Simulation summary

Formula & Space group & Case & Method & Remark & Result & expt. \\
\hline
zinc gallium oxide spinel & - & - & DFT (PBEsol) & - & volume 10.4 Å³ per atom & - \\
Ti$_{3}$MoAl$_{8}$ & Imm2 & neutral titanium antisite on the aluminum site (site 1 of 8), cell size N$_{atoms}$ = 24 & r2SCAN meta-GGA & - & mean outward shift of the defect site's first shell of neighbours 0.001 Å; largest shift of a host atom 0.033 Å & - \\
RhCo & Pmmn & (100) facet, t$_{film}$ = 7.8 Å & DFT-LDA & - & mean distance to the nearest neighbour 2.422 Å; distance between the film's outermost nuclei 6.404 Å; shortest distance between two atoms 2.365 Å & - \\
lead(II) selenide & Cmcm & two-dimensional crystal, 3 layers thick & DFT-LDA & - & ionization potential 4.74 eV & - \\
tetragonal zirconium oxide sulfide & - & selenium incorporated on the sulfur sublattice, on 1 of 8 sublattice sites & DFT (PBE) & - & substitution energy 0.56 eV & - \\
SnPb$_{2}$Se$_{2}$Te & Immm & (100) facet, t$_{film}$ = 8.7 Å & r2SCAN meta-GGA & doubtful: it includes the strain energy of another functional's geometry & surface energy 0.19 J/m² & - \\
W$_{4}$GaS$_{8}$ & F$\bar{4}$3m & (001) facet, t$_{film}$ = 9.8 Å & DFT (PBE) & - & mean distance to the nearest neighbour 2.336 Å; distance between the film's outermost nuclei 7.665 Å; shortest distance between two atoms 2.294 Å & - \\
3R-gallium(II) selenide & - & two-dimensional crystal, 3 layers thick & PBE+D3(BJ) & - & cleavage energy 0.31 J/m² & - \\
Pd$_{2}$Ni$_{3}$ & - & thin film exposing the (100) face, roughly 7 Å in thickness, a {211} face of the cubic parent, outermost palladium substituted with platinum & DFT (PBE) & - & density of states within about 0.2 eV of the Fermi level 1.690 states/eV per atom; spin polarisation near the Fermi level -75.62 %; largest spin moment on one atom 0.827 μB & - \\
Na$_{2}$LiGaAs$_{2}$ & Cmce & (110) facet, t$_{film}$ = 9.2 Å & DFT (PBE) & - & surface energy 0.50 J/m² & - \\
AlInO$_{3}$ & R3c & (11$\bar{2}$0) facet, t$_{film}$ = 7.7 Å & HSE06@PBE & - & calculated smallest direct gap 3.318 eV & - \\
GaB3P4 & P-43m & - & HSE06@PBE & - & calculated band gap 1.10 eV & - \\
Li$_{2}$AsPSe$_{4}$ & P1 & - & PW91 & - & calculated band gap 0.61 eV & - \\
Li2VO3 & Cc & (010) surface, 12.7 Å film & r2SCANh & - & net magnetic moment 0.17 μB per atom & - \\
Fe$_{2}$Ni$_{2}$Tl$_{2}$Te$_{3}$S & C2 & - & DFT (PBEsol) & not the ground state & volume 21.3 Å³ per atom & - \\
thorium oxide selenide & P4/nmm & arsenic incorporated on the selenium sublattice, on 1 of 8 sublattice sites & PBE0 & - & calculated gap between filled and empty levels 1.127 eV; net spin moment of the cell 1 μB; largest spin moment on one atom 0.311 μB & - \\
Li$_{4}$MnFe$_{3}$As$_{4}$O$_{16}$ & Pm & - & PBE+U & not the ground state; doubtful: it includes the strain energy of another functional's geometry & energy of mixing from LiMnAsO4 and LiFeAsO4 in the Pnma structure 0.486 meV/atom & - \\
MnGa & P2$_{1}$3 & (001) facet, t$_{film}$ = 7.1 Å & DFT (PBEsol) & - & work function 4.37 eV & - \\
rock-salt lithium chloride & - & (110) facet, t$_{film}$ = 7.2 Å & DFT (PBEsol) & - & surface energy 0.35 J/m² & - \\
β-trilithium arsenate & - & chlorine incorporated on the oxygen sublattice (site 3 of 3), on 1 of 16 sublattice sites & r2SCAN+rVV10 & - & substitution energy 3.49 eV & - \\
PbBi & P4/mmm & (110) facet, t$_{film}$ = 7.5 Å & DFT (PBEsol) & - & work function 3.89 eV & - \\
MnCoSi & Pnma & (010) facet, t$_{film}$ = 5.3 Å & DFT-LDA & - & net magnetic moment 1.18 μB per atom & - \\
D019 WCo$_{3}$ & - & - & EAM (force field) & - & volume 12.1 Å³ per atom & volume 11.69 Å³/atom (diffraction) \\
NiPt & C2/m & - & DFT (PBE) & - & lattice constant a 8.903 Å; lattice constant b 2.725 Å; lattice constant c 4.530 Å; density 15.67 g/cm³; mean distance to the nearest neighbour 2.600 Å; β of the conventional cell 101.8 ° & - \\